compound & space group & system & experimental value & method & result \\
\hline
demicheleite-(Cl) (BiSCl) & Pnma & at 1.5 GPa & - & PBE+D3 & hole eff. mass (directional harmonic avg.) 0.609 mₑ \\
lead selenide (PbSe) & - & ultrathin sheet & - & LDA & hole eff. mass (directional harmonic avg.) 0.098 mₑ \\
NaLaZr2O6 & Amm2, #38 & - & - & PBE & theoretical band gap 3.38 eV \\
Ti3NbSi4 & Pmmm, #47 & - & - & TPSS & formation energy -0.54 eV/atom \\
In2AlGaO6 & R3, #146 & at 12 GPa & - & HSE06@PBE & theoretical min. direct gap 4.152 eV \\
tellurium (Te) & Pm-3m, #221 & - & Te (P3121): volume 33.99 Å³/atom (diffraction) & BLYP & V/N 35.8 Å³ per atom \\
PdNi2GeSi2 & P4mm, #99 & at 4 GPa & - & PBEsol & V/N 12.4 Å³ per atom \\
InS & - & sheet & - & HSE06@PBE & theoretical min. direct gap 2.855 eV \\
Mo2S2SeTe & P3m1, #156 & +2% uniaxial strain along [11-20], other dimensions held & - & HSE06 & theoretical min. direct gap 0.784 eV \\
ordered Hf0.5Zr0.5O2 & Pmn2_1, #31 & - & - & SevenNet-l3i5 (machine-learned potential) & V/N 13.0 Å³ per atom \\
LaAl2BO6 & R32, #155 & - & - & PBE & formation energy -2.58 eV/atom \\
titanium arsenide (TiAs) & Fm-3m, #225 & -3% biaxial strain in the (001) plane & - & PBE & density of states within about 0.2 eV of the Fermi energy 0.741 states/eV per atom; Fermi velocity averaged over the Fermi surface 4.513 10⁵ m/s; strain energy per atom 32.94 meV per atom; average in-plane normal stress (+ tensile, − compressive) -10.95 GPa \\
LiBiCr4O8 & Imm2, #44 & - & - & PBEsol & magnetic moment per atom 0.00 μB/atom \\
Ta3CN2 & Imm2, #44 & +1% biaxial strain in the (001) plane & - & MACE-MPA-0 (machine-learned potential) & strain energy per atom 2.740 meV per atom; average in-plane normal stress (+ tensile, − compressive) 3.825 GPa \\
HfZrTaS6 & - & ultrathin sheet, +1.5% biaxial strain in its plane & - & PBE & E_vac − EF 5.19 eV \\
ordered In0.625Sc0.375N & Cmm2, #35 & +1.5% biaxial strain in the (010) plane & - & CHGNet 0.3.0+D3(BJ) (machine-learned potential) & V/N 15.4 Å³ per atom \\
Ba2ZrTiO6 & P4/mmm, #123 & +0.8% uniaxial strain along [001] & - & PBEsol & strain energy per atom 0.695 meV per atom; uniaxial tensile stress (negative in compression) 2.140 GPa \\
Pt3Ge & C2/m, #12 & at 3 GPa & - & PBEsol & lattice constant a 7.776 Å; b-axis length 7.772 Å; c 5.454 Å; crystallographic density Dx 18.42 g/cc; avg. NN distance rNN 2.487 Å; shortest Ge–neighbor distance in the first coordination shell 2.440 Å \\
HfTi2VO8 & P-4m2, #115 & - & - & LAK & theoretical band gap 0.00 eV \\
NbMoS2Se2 & P3m1, #156 & - & - & PBE+D3(BJ) & crystallographic density Dx 5.935 g/cc; avg. NN distance rNN 2.474 Å; lattice constant a 3.286 Å; c 12.29 Å; mean distance between the niobium site and the 6 closest atoms 2.513 Å \\
TaNbO4 & Cmmm & - & - & PBEsol & maximum distance from Nb to its first-shell neighbors 2.073 Å \\
Cd3BeS2Se2 & P3m1, #156 & - & - & PBEsol+U & electron effective mass 0.13 mₑ \\
LaHfNO2 & Pmma, #51 & - & - & mBJ & hole eff. mass (directional harmonic avg.) 0.822 mₑ \\
GaAlAsSb & P3m1 & - & - & rSCAN & hole eff. mass (directional harmonic avg.) 0.171 mₑ \\